crystal, space group, system, theory, average volume per atom [Å³/atom], experimental value
NaAg2PS4, "P-42c, tetragonal", -, LDA, 21.0, -
CsPbCl3, I4/mcm, -, PBE+D3, 36.8, CsPbCl3 (Pm-3m): volume = 35.22 Å³/atom (diffraction)
ZrTa2VN4, "Cmmm, orthorhombic", pressure: 3 GPa, PBE, 10.5, -
CrMoN2, "P-3m1, trigonal", biaxially strained by -1.5% in the (11-20) plane, MACE-MPA-0 (machine-learned potential), 9.1, -
Pt4S2Se3Te3, "P3m1, trigonal", -, vdW-DF-cx, 21.3, -
α′-Ag3In, "Pm-3m, cubic", biaxially strained by +1.6% in the (111) plane, PBE, 19.2, unstrained Ag3In (Pm-3m): volume = 17.79 Å³/atom (diffraction)
La2ScFeO6, "R-3, rhombohedral", pressure: 10 GPa, PBEsol, 11.3, -
copper(I) aluminate, "R-3m, rhombohedral", -, r2SCAN, 9.2, volume = 10.04 Å³/atom (diffraction)
GeSi3C3Sn, P3m1, -1.6% uniaxial strain along [11-20], PET-OMat-S (machine-learned potential), 14.1, -
silicon dioxide, "C2, monoclinic", -, PET-OMAD-S (machine-learned potential), 17.3, SiO2 (P3121): volume = 12.62 Å³/atom (diffraction)
TiMoN2, "P3m1, trigonal", biaxially strained by -1.2% in the (0001) plane, PBE, 9.8, -
MnFeNi2, Pmmm, -3.6% biaxial strain in the (001) plane, PBEsol, 10.3, -